First-principles data

In experiments on NaHS (R-3m), the formation enthalpy is -56.5 kcal/mol (298 K). When NaHS (C2) is calculated with PBEsol, the ΔH_f is -0.70 eV per atom.
When IrNiCu (P3m1) is calculated with r2SCAN, the ΔH_f is 0.07 eV per atom.
When ReRh2 (Immm) is calculated with MACE-MPA-0 (machine-learned potential), the ΔH_f is -0.11 eV per atom.
We ran r2SCAN on Hf2ZnAl3 (R-3m) and found that its ΔH_f is -0.50 eV per atom.
In the lab, RuO2 (P42/mnm) shows a formation enthalpy of -305.1 kJ/mol, or -1.054 eV/atom (298 K, Kubaschewski thermochemical tables). When modified-fluorite ruthenium oxide is calculated with r2SCAN, the ΔH_f is -1.12 eV per atom.
Experimentally, RbBrCl2 (phase not stated) has a formation enthalpy of -116.2 kcal/mol, or -1.26 eV/atom (298 K). We ran PBEsol on RbBrCl2 (R-3m) and found that its ΔH_f is -1.15 eV per atom.
We ran LAK on HgCd3Se2Te2 (Cmm2) (remark: doubtful: it includes the strain energy of another functional's geometry) and found that its ΔH_f is -0.53 eV per atom.
We ran r2SCAN on CsKZn2P2 (P-3m1) and found that its ΔH_f is -0.56 eV per atom.
Experimentally, AlP (F-43m) has a formation enthalpy of -39.8 kcal/mol, or -0.863 eV/atom (298 K). When aluminium phosphide (P42/mnm) is calculated with PET-OMat-S (machine-learned potential), the ΔH_f is -0.57 eV per atom.
We ran LDA on Mo2Ge (I4/mmm) and found that its ΔH_f is -0.03 eV per atom.
We ran PBEsol on Mg6S2Te3Se (Cm) and found that its ΔH_f is -1.04 eV per atom.
When Sn6SiO8 (F-43m) is calculated with MS1 (remark: doubtful: it includes the strain energy of another functional's geometry), the ΔH_f is -1.58 eV per atom.
We ran r2SCAN on Hf2SnGeO8 (I-4m2) and found that its ΔH_f is -2.67 eV per atom.
When SnHgSe2 (P63mc) is calculated with r2SCAN (remark: doubtful: it includes the strain energy of another functional's geometry), the ΔH_f is -0.21 eV per atom.
When La2CP3 (Imm2) is calculated with optB88-vdW (remark: doubtful: it includes the strain energy of another functional's geometry), the ΔH_f is -0.67 eV per atom.
We ran LAK on SrGa3Si (I4mm) and found that its ΔH_f is -0.30 eV per atom.